DFT-r2SCAN gives a 2D slab of WSeTe (+2.4% in-plane biaxial strain) (remark: without LO-TO splitting) a highest phonon wavenumber at q = 0 (without LO–TO splitting) of 274 cm-1.

PET-OMat-S (machine-learned potential) predicts that TiTa2NbO8 (titanium tantalum niobium oxide) [Imm2] (remark: without LO-TO splitting) has a highest phonon wavenumber at q = 0 (without LO–TO splitting) of 701 cm-1.

PET-OMat-S (machine-learned potential) predicts that CuGaSn [I4mm] (remark: without LO-TO splitting) has a highest phonon wavenumber at q = 0 (without LO–TO splitting) of 135 cm-1.

Stillinger-Weber (force field) gives 2H-ZnSe (biaxial ε∥ = +1%, (0001) plane) (remark: without LO-TO splitting) a highest phonon wavenumber at q = 0 (without LO–TO splitting) of 334 cm-1. Experimentally, unstrained ZnSe (zinc blende, F-43m) has a highest zone-centre phonon of 205 cm⁻¹ (powder, 300 K, Raman scattering).

GFN1-xTB (tight binding) predicts that Al5PAs4 [I-4] (biaxial ε∥ = -3%, (001) plane) (remark: without LO-TO splitting) has a highest phonon wavenumber at q = 0 (without LO–TO splitting) of 423 cm-1.

PET-OMat-S+D3(BJ) (machine-learned potential) predicts that Sb2Se2Te [R3m] (remark: without LO-TO splitting) has a highest phonon wavenumber at q = 0 (without LO–TO splitting) of 191 cm-1.

SevenNet-l3i5 (machine-learned potential) gives RuMoN2 (ruthenium molybdenum nitride) [P3m1] (remark: without LO-TO splitting) a highest phonon wavenumber at q = 0 (without LO–TO splitting) of 618 cm-1.

DFT-PBE gives Al4P3N [P-43m] (remark: without LO-TO splitting) a highest phonon wavenumber at q = 0 (without LO–TO splitting) of 499 cm-1.

DFT-PBEsol predicts that K2NiO2 (potassium nickel oxide) [I4/mmm] (biaxial ε∥ = -2.4%, (001) plane) (remark: without LO-TO splitting) has a highest phonon wavenumber at q = 0 (without LO–TO splitting) of 827 cm-1.

PET-OMat-S (machine-learned potential) gives HgMg4Te5 (mercury magnesium telluride) [I-4] (remark: without LO-TO splitting) a highest phonon wavenumber at q = 0 (without LO–TO splitting) of 253 cm-1.

DFT (LDA) gives rock-salt LaSe [Fm-3m] (remark: without LO-TO splitting) a highest phonon wavenumber at q = 0 (without LO–TO splitting) of 193 cm-1.

DFT-PBEsol predicts that InGaZnO4 [R3m] (remark: without LO-TO splitting) has a highest phonon wavenumber at q = 0 (without LO–TO splitting) of 625 cm-1.

DFT-PBEsol predicts that In2GaAlN4 (indium gallium aluminum nitride) [I-4] (biaxial ε∥ = -1.5%, (001) plane) (remark: without LO-TO splitting) has a highest phonon wavenumber at q = 0 (without LO–TO splitting) of 682 cm-1.

DFT-PBE gives PbGe3 (lead germanide) [P-6m2] (remark: without LO-TO splitting) a highest phonon wavenumber at q = 0 (without LO–TO splitting) of 250 cm-1.

PET-MAD-S 1.6 (machine-learned potential) gives a 2D slab of MoSe2 (molybdenum selenide) (uniaxially strained by +1% along a shortest lattice vector) (remark: without LO-TO splitting) a highest phonon wavenumber at q = 0 (without LO–TO splitting) of 349 cm-1.

PET-OMat-S+D3(BJ) (machine-learned potential) predicts that 3R-MoS2 [R3m] (remark: without LO-TO splitting) has a highest phonon wavenumber at q = 0 (without LO–TO splitting) of 453 cm-1. Experiment gives MoS2 (P63/mmc) a highest zone-centre phonon of 470 cm⁻¹ (300 K, infrared reflectivity).

MACE-MPA-0 (machine-learned potential) gives HfTaCSi [R3m] (remark: without LO-TO splitting) a highest phonon wavenumber at q = 0 (without LO–TO splitting) of 459 cm-1.

PET-OMat-S (machine-learned potential) gives trigonal Se (remark: without LO-TO splitting) a highest phonon wavenumber at q = 0 (without LO–TO splitting) of 227 cm-1. Experiment gives Se (P3121) a highest zone-centre phonon of 29.5 meV (trigonal, A1 mode, Raman).

DFT-r2SCAN predicts that Hg3S2Te [P3m1] (remark: without LO-TO splitting) has a highest phonon wavenumber at q = 0 (without LO–TO splitting) of 268 cm-1.

Stillinger-Weber (force field) gives Cd2SSe [P3m1] ((11-20) biaxial strain, ε∥ = +3%, ε⊥ = 0) (remark: without LO-TO splitting) a highest phonon wavenumber at q = 0 (without LO–TO splitting) of 347 cm-1.

PET-OMat-S (machine-learned potential) predicts that Pt4Ni2Ge2Si [Amm2] (remark: without LO-TO splitting) has a highest phonon wavenumber at q = 0 (without LO–TO splitting) of 378 cm-1.

MACE-MPA-0 (machine-learned potential) predicts that HfTi2TaO8 [Pm] (remark: without LO-TO splitting) has a highest phonon wavenumber at q = 0 (without LO–TO splitting) of 710 cm-1.

DFT-PBEsol predicts that a 2D slab of MoSSe (+3% in-plane biaxial strain) (remark: without LO-TO splitting) has a highest phonon wavenumber at q = 0 (without LO–TO splitting) of 414 cm-1.

DFT-PBEsol predicts that TaAs (tantalum arsenide) [I41md] (biaxial ε∥ = +3%, (110) plane) (remark: without LO-TO splitting) has a highest phonon wavenumber at q = 0 (without LO–TO splitting) of 251 cm-1. When unstrained TaAs (non-centrosymmetric body-centred tetragonal, I41md) is measured, the highest zone-centre phonon is 260.9 cm⁻¹ (single crystal, 300 K, polarized Raman scattering).